Benchmark for MgCeCu2 (P63/mmc)

Lattice constant a: calculated: PBEsol 4.555 Å | experiment: 4.657 Å (polycrystal, X-ray diffraction)
Lattice constant c: calculated: PBEsol 8.285 Å | experiment: 8.654 Å (polycrystal, X-ray diffraction)